DFT results

TiSbO2 [P-3m1] | r2SCAN+U+rVV10 | volume 17.1 Å³/atom
SrFe6Sb [C2/m] | r2SCAN meta-GGA | volume 17.6 Å³/atom
LiHoCdP2 [P3m1] | r2SCAN meta-GGA | volume 20.1 Å³/atom
Zn3CoO4 [P3m1] | r2SCAN+U | volume 11.8 Å³/atom
LuIrO4 [Cmc21] | r2SCAN meta-GGA | volume 12.4 Å³/atom
Zn2NiO3 [P-3m1] | HSEsol | volume 9.2 Å³/atom
KLiV4O8 [C2/m] | r2SCAN+U | volume 10.8 Å³/atom
Cr2WSe5 [P-3] | r2SCAN+rVV10 | volume 20.6 Å³/atom
TiTa3C [P21/m] | r2SCAN meta-GGA | volume 15.4 Å³/atom
Ga3Te2 [R-3m] | r2SCAN+rVV10 | volume 28.6 Å³/atom
Ba14Fe6O11(AsO4)8 [C2] | r2SCAN+U | volume 15.2 Å³/atom
Ga2O [P-3m1] | r2SCAN meta-GGA | volume 15.8 Å³/atom
Sr6ZrSe8 [Fm-3m] | r2SCAN meta-GGA | volume 31.7 Å³/atom
Mg2TaO4 [I41/amd] | r2SCAN meta-GGA | volume 10.9 Å³/atom
MnInO(AsO4) [P-1] | r2SCAN+U+rVV10 | volume 12.6 Å³/atom
Ga-I, nonmagnetic calculation | r2SCAN meta-GGA | volume 19.2 Å³/atom; vs experiment: Ga (Cmce): volume = 19.59 Å³/atom (diffraction)
In3C2 [P-1] | r2SCAN meta-GGA | volume 20.4 Å³/atom
AcCoO3 [R-3c] | r2SCAN meta-GGA | volume 11.9 Å³/atom
NaNiO2 [Pna21] | HSE06 hybrid DFT | volume 13.1 Å³/atom; vs experiment: NaNiO2 (C2/m): volume = 9.98 Å³/atom (diffraction)
Hf2TiO5 [Pca21] | r2SCAN+U | volume 11.7 Å³/atom
BiP2O6F [P21] | r2SCAN+rVV10 | volume 14.3 Å³/atom
Mn4Fe3Se8 [P-3m1] | r2SCAN meta-GGA | volume 19.4 Å³/atom
MgPdV2O6 [P1] | r2SCAN meta-GGA | volume 10.7 Å³/atom
GaSb3O6 [P21] | r2SCAN+rVV10 | volume 15.9 Å³/atom